Calculated properties

## monoclinic CoAuCu2Sn4 (P2/m), -2% (001) biaxial strain
MACE-MPA-0 (machine-learned potential) results
strain energy: 5.965 meV atom⁻¹
mean in-plane normal stress in the tension-positive convention: -2.433 GPa

## monoclinic In3Al2BP6 (Cm)
PBE results
mean first-shell distance ⟨R⟩ for the P site: 2.312 Å

## orthorhombic Hf3Nb2WN6 (Cmmm), external pressure of 10 GPa
PBE results
electronic DOS in a window of about ±0.4 eV centered on the Fermi energy: 0.412 states/eV per atom

## orthorhombic ordered W0.75Mo0.25O3 (Amm2)
PBEsol results
remark: doubtful
me*: 0.23 mₑ

## trigonal ZrSiC2 (P3m1)
PBEsol results
directionally averaged hole effective mass (harmonic mean): 0.721 mₑ

## orthorhombic ordered SrZr0.25Ti0.75O3 (Pmmm), -0.5% (010) biaxial strain
rigid-ion Morse (force field) results
strain energy: 0.693 meV atom⁻¹
mean in-plane normal stress in the tension-positive convention: -1.769 GPa

## HfTi3O8 (P2/m), -1.2% biaxial strain in the (001) plane
PBE results
largest Ti–ligand distance in the first coordination shell: 1.993 Å
strain perpendicular to the (001) plane: 1.452 %

## orthorhombic ordered Sn0.375Si0.625 (Cmm2)
PET-OMat-S (machine-learned potential) results
G_VRH: 35.97 GPa
aggregate Young's modulus Y (VRH): 89.99 GPa
Poisson's ratio (Voigt–Reuss–Hill average): 0.251
empirical Vickers hardness estimate: 5.431 GPa
longitudinal sound velocity vl (polycrystalline): 5.190 km/s
transverse elastic wave velocity in the polycrystal: 2.993 km/s

## monoclinic ordered Mg0.375Zn0.25Cd0.375Se (Pm), cell parameters taken from Mg3Zn2Cd3S8
HSE06@PBE results
calculated bandgap energy: 1.97 eV

## monoclinic Mn3NiCu2Al6 (P2/m), external pressure of 6 GPa
SevenNet-0 (machine-learned potential) results
volume: 12.3 Å³/atom

## rhombohedral ordered Sc0.5Al0.5N (R-3m), R-3m ordering, 38% unlike pairs
PET-OMat-S (machine-learned potential) results
E_form: -1.54 eV/atom

## Li2PNO2 (Cmc21), +2% biaxial strain in the (010) plane
PBEsol results
largest P–ligand distance in the first coordination shell: 1.646 Å
strain perpendicular to the (010) plane: -1.047 %

## orthorhombic ordered Ge0.75Si0.25O2 (Cmmm)
r2SCAN results
crystal density: 5.789 g cm⁻³
⟨dNN⟩: 1.828 Å

## orthorhombic TiGe2O6 (C222), cell parameters taken from TiSi2O6
PBE results
lowest optical-branch frequency at the BZ center (negative for an imaginary mode): -169.4 cm⁻¹
orientationally averaged electronic relative permittivity εr,∞: 3.002

## orthorhombic ordered Mo0.5W0.5N (Imm2)
PBE results
electronic DOS in a window of about ±0.2 eV centered on the Fermi energy: 0.532 states/eV per atom
mean Fermi speed: 5.787 10⁵ m/s

## trigonal Li2MnN2 (P-3m1)
PBEsol results
magnetic moment: 0.60 μB per atom

## B2 PdMn (Pm-3m), +3% (110) biaxial strain
PBE results
electronic DOS in a window of about ±0.4 eV centered on the Fermi energy: 0.571 states/eV per atom
maximum local spin moment: 3.944 Bohr magnetons
strain energy: 13.92 meV atom⁻¹
mean in-plane normal stress in the tension-positive convention: 5.136 GPa
experiment: unstrained PdMn (P4/mmm): ordered moment = 4.4 μB (for Mn, neutron diffraction)

## chalcopyrite CuGaSe2
r2SCAN results
volume: 21.8 Å³/atom
experiment: volume = 21.76 Å³/atom (293 K, diffraction)

## RbPbI2Br (Pmmm)
PBE+D3(BJ) results
directionally averaged hole effective mass (harmonic mean): 0.370 mₑ

## orthorhombic Ti3W2VN6 (Amm2), external pressure of 6 GPa
PBE results
largest N–ligand distance in the first coordination shell: 2.167 Å
volumetric change: -1.873 %

## K3NaAu8 (P3m1)
PBE results
electronic DOS in a window of about ±0.4 eV centered on the Fermi energy: 0.244 states/eV per atom

## rhombohedral In2AlN3 (R3)
r2SCAN results
E_form: -0.54 eV/atom

## In3AlSb2As2 (C2)
LDA results
volume: 29.3 Å³/atom

## CsCaI2Br (Pmmm), +2% biaxial strain in the (001) plane
RPBE results
volume: 49.6 Å³/atom

## orthorhombic Na3Ag2F5 (Immm), uniaxial strain ε = +1% along [001]
PBE results
volume: 14.3 Å³/atom

## monoclinic LaTaO4, uniaxial strain ε = -0.75% along [100]
PBEsol results
largest O–ligand distance in the first coordination shell: 2.040 Å
average Poisson strain: 0.150 %

## trigonal MgZn5O6 (P3m1), -1% (0001) biaxial strain
PBEsol results
volume: 11.7 Å³/atom

## Ta2I (C2/m)
PBEsol results
lowest optical-branch frequency at the BZ center (negative for an imaginary mode): 38.19 cm⁻¹

## GeSnF2I2, sheet
HSE06 results
remark: doubtful
IP: 6.21 eV

## Ca2TiBiO6 (Fm-3m)
SevenNet-0 (machine-learned potential) results
volume: 14.0 Å³/atom

## orthorhombic ordered GaP0.75As0.25 (Pmm2)
PBEsol results
calculated minimum direct band gap: 1.399 eV

## HfNb2CN2 (P3m1)
SevenNet-0 (machine-learned potential) results
volume: 11.4 Å³/atom